- InAlPAs (#160): GGA-PBEsol compression modulus 69 GPa
- MgSiO₃ (#155): PET-OMAD-S (machine-learned potential) compression modulus 209 GPa; vs expt.: MgSiO3 (Ca-poor pyroxene): bulk modulus 108 GPa (adiabatic)
- MgWO₄ (#15): rVV10 compression modulus 62 GPa; vs expt.: MgWO4 (wolframite, P2/c): bulk modulus 160 GPa (powder, high-pressure x-ray diffraction)
- Mo₂WAl (#225): EAM (force field) compression modulus 189 GPa
- In₆SbPTe₄ (#12): GGA-PBEsol compression modulus 54 GPa
- MgSc₂N (#194): PET-OMat-S (machine-learned potential) compression modulus 74 GPa
- Sc₆YInO₁₂ (#148): GGA-PBEsol compression modulus 172 GPa
- K₂AgAuTe₂ (#187): HSE compression modulus 27 GPa